First-principles data

1. ferroelectric orthorhombic ZrO<sub>2</sub>, -0.5% biaxial strain parallel to (010): HSE06 computed min. direct gap 5.660 eV; vs experiment: unstrained ZrO2 (monoclinic, P21/c): smallest direct gap 5.3 eV (electron energy loss spectroscopy)
2. tetragonal Ga<sub>2</sub>Te<sub>5</sub> (I4/m): r²SCAN computed min. direct gap 1.337 eV; vs experiment: Ga2Te5 (I4/m): smallest direct gap 1.36 eV (film, optical absorption corrected for scattering)
3. triclinic GaCl<sub>3</sub> (P-1), under an applied pressure of 3 GPa: evGW@r²SCAN computed min. direct gap 7.206 eV
4. rhombohedral ZnMg<sub>4</sub>Se<sub>5</sub> (R3m), ε = +3% along [1-100], all other strain components zero: HISS computed min. direct gap 3.215 eV
5. orthorhombic AgLaBaS<sub>3</sub> (Cmcm), ε = +3% along [001], all other strain components zero: HSE06 computed min. direct gap 2.972 eV, strain energy 5.642 meV/atom, uniaxial stress (tension positive) 2.178 GPa
6. rhombohedral CsNO<sub>3</sub> (R3m): PBEsol computed min. direct gap 3.179 eV
7. H3SBr (R3m), +3% uniaxial strain along [1-100], other dimensions held: r²SCAN+D3(BJ) (remark: doubtful: it relaxed to a cell whose proportions differ from the given one's by over 8%) computed min. direct gap 4.796 eV
8. trigonal Cu<sub>2</sub>CaSe<sub>2</sub> (P-3m1): HSEsol computed min. direct gap 1.861 eV, directional harmonic mean hole mass ⟨1/m<sub>h</sub>*⟩⁻¹ 0.313 m0
9. InAlPAs (R3m), +3% biaxial strain in the (0001) plane, other dimensions held: WC computed min. direct gap 0.738 eV
10. tetragonal Sn<sub>2</sub>CaSrN<sub>4</sub> (P4mm): r²SCAN0 computed min. direct gap 3.213 eV
11. ilmenite-type ZnSiO3 (R-3), at 10 GPa: BEEF-vdW computed min. direct gap 4.396 eV
12. trigonal AlGaBP<sub>3</sub> (P3m1), under an applied pressure of 8 GPa: HSE06 computed min. direct gap 2.187 eV
13. trigonal ZnPbMgSe<sub>3</sub> (P3m1), lattice parameters set to MgHgZnSe<sub>3</sub> values: HSE06 computed min. direct gap 1.843 eV
14. 3R-MoSe<sub>2</sub>, uniaxial strain ε = +0.75% along [11-20]: r²SCAN+rVV10 computed min. direct gap 1.540 eV; vs experiment: unstrained MoSe2 (P63/mmc): smallest direct gap 1.54 eV (spectroscopic ellipsometry)
15. triclinic GaAlCdSe<sub>3</sub>Te (P1), -1.5% biaxial strain parallel to (100): r²SCAN+SOC computed min. direct gap 2.046 eV
16. tetragonal ZnMgO<sub>2</sub> (P4/mmm), uniaxial strain ε = +1% along [110]: SCAN+rVV10 computed min. direct gap 3.619 eV; vs experiment: ZnMgO2 (alloy, P63mc): band gap 4.5 eV (film)